URuGa (P-62m), +0.75% [0001] uniaxial strain; DFT-PBEsol; a: 6.661 Å; lattice parameter c: 4.094 Å; volumetric mass density: 12.95 g/cc; mean nearest-neighbor separation: 2.669 Å; distance from gallium to the closest atom in its first coordination shell: 2.580 Å; longest Ga bond length in the first coordination shell: 3.196 Å; vs measured: unstrained URuGa (P-62m): a = 7.115 Å
Mn2Co3Sn (P-3m1); DFT-HSE06; computed band-gap energy: 0.00 eV
beta-Li3TaO4, +2% [001] uniaxial strain; DFT-PBEsol; mean atomic volume: 9.4 A^3/atom; vs measured: unstrained Li3TaO4 (C2/c): volume 9.39 Å³/atom (diffraction)
Hf3Br2Cl4 (P3m1), -2.25% equibiaxial strain in (0001); LDA (VWN); computed band-gap energy: 0.30 eV
YSc2AlN4 (Pmmm); DFT-PBEsol (remark: without LO-TO splitting); ω_max(Γ): 638 cm^-1
TiCo2As2 (P-3m1), +1.5% [1-100] uniaxial strain; r2SCAN+rVV10; electronic DOS in a window of about ±0.2 eV centered on the Fermi energy: 0.736 states/eV per atom
CsCd4Bi3 (P4/mmm), +1.2% [110] uniaxial strain; DFT-HSE06; electronic DOS in a window of about ±0.2 eV centered on the Fermi energy: 0.080 states/eV per atom
Hf10Al6N (P-31m), on the lattice of Hf10Ga6N; DFT-r2SCAN; computed band-gap energy: 0.00 eV
C6H16ClIN2Zn (C2/c), 3 GPa; r2SCAN+D3(BJ); longest Zn bond length in the first coordination shell: 2.195 Å; relative volume change: -15.10 %
V5ReRu4 (P4/mmm); rev-vdW-DF2; electronic DOS in a window of about ±0.2 eV centered on the Fermi energy: 1.462 states/eV per atom
CaAgZnSi2 (I-4m2); DFT-PBEsol; second-order elastic constant C33: 172.9 GPa; second-order elastic constant C44: 57.50 GPa; Poisson's ratio (Voigt–Reuss–Hill average): 0.256; isotropic aggregate VP: 5.486 km/s; transverse sound velocity vt of the polycrystalline aggregate: 3.142 km/s; ΘD (elastic): 397.0 K
Rh2Pt7 (Fmmm); AM05 (remark: doubtful: it includes the strain energy of another functional's geometry); E_form: -0.01 eV/atom
CsPbCO3H (P-6m2), 4.5 GPa; DFT-PBEsol; computed Eg^dir: 0.896 eV
In3AuAl3Ge2 (P-62m), -1.2% equibiaxial strain in (10-10); MACE-MPA-0 (machine-learned potential); mean atomic volume: 20.8 A^3/atom
Hf4Nb4Mo (I4/mmm); PET-OMat-S (machine-learned potential); mean atomic volume: 19.7 A^3/atom
Mg2SnO4 (C2/m); HSE06+BSE; index of refraction at 589 nm (excitons included): 1.932
Ti2NbNi3Cu3Al3 (Imm2), at 15 GPa; DFT-r2SCAN; longest Ti bond length in the first coordination shell: 2.501 Å; relative volume change: -7.187 %
C4H20Cl6Ir2O6 (P-1); r2SCAN+D3(BJ); mean atomic volume: 10.9 A^3/atom
Cu2ZnSnS4 (Ama2), +0.8% [100] uniaxial strain; PET-OMat-S (machine-learned potential); strain energy Es: 0.240 meV per atom; axial stress under uniaxial loading (tensile positive): 0.473 GPa
SbSe2 (P63/mmc); PET-MAD-S 1.6 (machine-learned potential) (remark: doubtful: it includes the strain energy of another functional's geometry); E_form: 0.04 eV/atom
MoNiAg2Al6 (Amm2), 6 GPa; r2SCAN+SOC; electronic DOS in a window of about ±0.2 eV centered on the Fermi energy: 0.279 states/eV per atom
Sr2Ca2Bi2Se (I4/mmm), 1 GPa; PBEsol0; computed Eg^dir: 1.421 eV
MoIr8 (I4/mmm); DFT-HSE06; computed band-gap energy: 0.00 eV
LiCa2RuO6 (I4/m), +1.6% [110] uniaxial strain; DFT-PBEsol; net spin moment: 0.07 μ_B/atom
NaTbSe2 (R-3m), -1.5% equibiaxial strain in (11-20); DFT-HSE06; largest local magnetic moment (spin contribution): 5.908 μ_B
Nb4ZrC4 (I4/m); PBEsol+DMFT; maximum long-time d-shell magnetic moment in the paramagnetic phase: 0.064 μ_B; maximum short-time (τ = 0) d-shell moment: 1.662 μ_B; effective mass enhancement: 1.046
Cd3Be2Te5 (R3m); SevenNet-l3i5 (machine-learned potential); shear modulus (VRH average): 14.49 GPa; Young's modulus (Voigt–Reuss–Hill average): 38.71 GPa; second-order elastic constant C11: 57.33 GPa; second-order elastic constant C12: 30.12 GPa; second-order elastic constant C13: 24.83 GPa; second-order elastic constant C33: 80.13 GPa
Mg4NiPtS8 (C2/m), -1.6% [100] uniaxial strain; PBEsol+DMFT; maximum long-time d-shell magnetic moment in the paramagnetic phase: 0.154 μ_B; maximum short-time (τ = 0) d-shell moment: 1.134 μ_B; effective mass enhancement: 1.096
NbSn2Te3SSe2 (Cm); r2SCAN+D3(BJ); E_form: -0.44 eV/atom
C10H22MnN4O16P4 (P-1); SOGGA; net spin moment: 0.09 μ_B/atom
ordered Si0.5Ge0.1Sn0.4 (R3m), (10-10) in-plane biaxial strain of +1%, no out-of-plane cell relaxation; DFT-r2SCAN; mean nearest-neighbor separation: 2.465 Å; distance from tin to the closest atom in its first coordination shell: 2.590 Å; longest Sn bond length in the first coordination shell: 2.862 Å
YLuCl2Br4 (C2), +1.5% equibiaxial strain in (001); PET-MAD-S 1.6+D3(BJ) (machine-learned potential); strain energy Es: 1.751 meV per atom; average in-plane stress (σxx + σyy)/2 (tensile > 0): 0.556 GPa